First-principles data

β-ZnNi [Pm-3m] by DFT-r2SCAN => volume per atom 12 Å³ per atom [measured: volume = 12.30 Å³/atom (diffraction)]